* urea phase I (CH<sub>4</sub>N<sub>2</sub>O): r²SCAN+D3(BJ) calculated E<sub>g</sub> (direct) 5.630 eV [experiment: optical gap 6.18 eV (optical data)]
* niobium dioxide (space group No. 61): MACE-MPA-0 (machine-learned potential) (remark: doubtful: the cell is unstable against strain in DFT) K<sub>0</sub> 187 GPa [experiment: NbO2 (I41/a): bulk modulus 235 GPa]
* Ba<sub>2</sub>O<sub>6</sub>RuZn (space group No. 225): MACE-MPA-0 (machine-learned potential) (remark: not the ground state) atomic volume 14 Å3/atom
* MgO<sub>3</sub>Zn<sub>2</sub> (space group No. 156), -1.2% uniaxial strain along [11-20]: optB88-vdW calculated bandgap energy 1.2 eV [experiment: MgO3Zn2 (alloy, P63mc): band gap 3.99 eV (film, optical transmission)]
* Ba<sub>2</sub>InZn<sub>7</sub> (space group No. 115): PET-OMat-S (machine-learned potential) (remark: doubtful: it relaxed to a cell whose proportions differ from the given one's by over 8%) K<sub>0</sub> 38 GPa
* NbO<sub>5</sub>Ta (space group No. 6), at 10 GPa: HSE06@PBE calculated bandgap energy 4.5 eV
* Cu<sub>3</sub>MnS<sub>2</sub>Se<sub>2</sub> (space group No. 35): r²SCAN electronic DOS in a window of about ±0.2 eV centered on the Fermi energy 0.330 states/eV per atom, spin polarization around the Fermi energy 96.22 %, highest spin magnetic moment among all atomic sites 2.737 μB
* SnMgS2 (space group I-42d): SCAN directional harmonic mean hole mass ⟨1/m<sub>h</sub>*⟩⁻¹ 0.734 mₑ